We ran PBEsol on RhSn2 (Fm-3m) (+2% equibiaxial strain in (001)) (remark: without LO-TO splitting) and found that its maximum zone-center phonon frequency (no LO-TO splitting) is 156 cm-1.
We ran PBEsol on In2GaAl2Sb5 (I-4m2) (remark: without LO-TO splitting) and found that its maximum zone-center phonon frequency (no LO-TO splitting) is 320 cm-1.
When Ta2V3Ni (R-3m) is calculated with PET-OMat-S (machine-learned potential) (remark: without LO-TO splitting), the maximum zone-center phonon frequency (no LO-TO splitting) is 356 cm-1.
When PtIr (Pmmn) is calculated with PBEsol, the compression modulus is 335 GPa. Measurements on Ir0.5Pt0.5 (fcc solid solution, Fm-3m) find a bulk modulus of 321 GPa (300 K, synchrotron XRD in diamond anvil cell).
We ran r2SCAN on BaHfS3 (C2/m) and found that its calculated smallest direct gap is 0.779 eV.
We ran PBEsol on CaRhAl5 (P4/mmm) and found that its wavenumber of the lowest-lying optical phonon at the Brillouin zone centre (negative if imaginary) is 143.0 cm-1, its phonon-limited basal-plane resistivity at 300 K is 12.86 μΩ cm, its c-axis electron-phonon resistivity at 300 K is 20.86 μΩ cm, its electron-phonon coupling strength λ is 0.317 and its electron MFP at 300 K is 11.24 nm.
When YRh2AlGa (Fmm2) is calculated with HSE06, the mean atomic volume is 17.7 Å³ per atom.
We ran PBEsol on Y2In3Ga3N8 (P3m1) and found that its mean atomic volume is 14.5 Å³ per atom.
When Ba3In2O6 (I4/mmm) (-2% equibiaxial strain in (110)) is calculated with r2SCAN, the static k value is 20.6.
We ran PBEsol on Sr2PbSnO6 (P21/c) (at a pressure of 8 GPa) and found that its wavenumber of the lowest-lying optical phonon at the Brillouin zone centre (negative if imaginary) is 81.87 cm-1.
We ran PET-OMAD-S (machine-learned potential) on PbZn3Se2Te2 (Cm) and found that its mean atomic volume is 27.8 Å³ per atom.
When SnSiO4 (Cmmm) (+2% equibiaxial strain in (010)) is calculated with rigid-ion Morse (force field), the total energy per atom referenced to zero strain is 16.41 meV per atom and the average in-plane stress (tensile positive) is 12.51 GPa.